Comparing methods with experiment: lattice constant c

L-Mg2NF
- calculated, HSE: 10.07 Å
- calculated, GGA-PBEsol: 10.02 Å
- calculated, r²SCAN: 10.04 Å
- lab: 10.042 Å (tetragonal, powder X-ray diffraction)

AuCrS2 (R3m)
- calculated, GGA-PBE: 20.14 Å
- lab: 21.463 Å (diffraction)

LaAuSb2 (P4/nmm)
- calculated, HSE: 10.7 Å
- calculated, PBE0: 10.71 Å
- calculated, GGA-PBEsol: 10.35 Å
- lab: 10.432 Å (diffraction)

FeMoO4Cl (P4/nmm)
- calculated, rVV10: 5.34 Å
- lab: 5.089 Å (diffraction)

IrIn3 (P42/mnm)
- calculated, r²SCAN: 7.255 Å
- calculated, DFT-LDA: 7.145 Å
- lab: 7.191 Å (single crystal, single-crystal XRD)

SrZn2As2 (P-3m1)
- calculated, GGA-PBE: 7.312 Å
- calculated, GGA-PBEsol: 7.192 Å
- calculated, r²SCAN: 7.28 Å
- lab: 7.268 Å (powder X-ray diffraction)

Ti3Sb (I4/mcm)
- calculated, r²SCAN: 5.242 Å
- lab: 5.264 Å (experimental cell quoted from ICSD entry 43355)

DyNi4B (P6/mmm)
- calculated, GGA-PBE: 6.944 Å
- lab: 6.966 Å (298 K)
- lab: 6.95 Å (298 K)

moschelite (HgI)
- calculated, r2SCAN+D3(BJ): 11.77 Å
- lab: 11.64 Å (D3_1 type)
- lab: 11.6 Å (moschelite)

chalcopyrite ZnSiP2 (I-42d)
- calculated, GGA-PBE: 10.54 Å
- calculated, r²SCAN: 10.46 Å
- calculated, HSE: 10.46 Å
- lab: 10.441 Å (chalcopyrite, 298 K)
- lab: 10.44 Å

beta-cristobalite SiO2 (I-42d)
- calculated, GGA-PBE: 7.383 Å
- calculated, r²SCAN: 7.325 Å
- calculated, HSE: 7.332 Å
- lab: 7.17 Å (β-cristobalite)

TiBe12 (I4/mmm)
- calculated, r²SCAN: 4.153 Å
- calculated, DFT-LDA: 4.084 Å
- calculated, PBE0: 4.123 Å
- lab: 4.19 Å (D2b, alternative cell to larger D2a cell)
- lab: 4.195 Å (ThMn12 type)